Calculated properties

According to MACE-MPA-0 (machine-learned potential), SrPd5 [P6/mmm] has a G_VRH of 43.49 GPa, an isotropic Young's modulus in the Voigt–Reuss–Hill (VRH) scheme of 113.2 GPa, a C11 of 142.0 GPa, a C12 of 63.26 GPa, a C13 of 68.16 GPa and a C33 of 181.1 GPa.

At the PBEsol level, a sheet of WMoTe4 shows an in-plane ⟨Y2D⟩ of 91.48 N/m.

At the PBE level, delta-MoN [P63mc] (ε_biax = +2% in the (0001) plane, all other strains zero) shows a computed bandgap energy of 0.00 eV. In experiments on unstrained MoN (hexagonal, ordered, P63mc), the band gap is 0 eV (a metal, no gap).

At the PBEsol level, tetragonal Ta3W2Pt5 [P4/mmm] (remark: doubtful) shows a near-Fermi-level density of states (DOS, window half-width ≈ 0.2 eV) of 0.708 states/eV per atom.

At the r2SCAN+D3(BJ) level, trigonal Y2Bi2AsCl [P3m1] (with the lattice vectors of Y2Bi2PCl) shows a mean distance to the closest neighbouring atom of 2.946 Å and a mean distance d_avg of the 6 nearest atoms from the As site of 2.844 Å.

At the Tersoff (force field) level, hexagonal Ge3Si [P-6m2] (uniaxial strain ε = +3% along [0001]) shows an energy relative to the unstrained structure of 9.254 meV/atom and a stress along the uniaxial loading direction (positive for tension) of 4.504 GPa.

According to PBE, hexagonal BaSrMn2O6 [P-6m2] (uniaxial strain ε = -2.4% along [1-100]) (remark: not the ground state) has a computed bandgap energy of 0.26 eV.

According to MACE-MPA-0+D3(BJ) (machine-learned potential), zinc blende GaN [F-43m] (uniaxial strain ε = +2.25% along [111]) has a V/N of 11.6 Å3/atom. Experimentally, unstrained GaN (P63mc) has a volume of 11.52 Å³/atom (diffraction).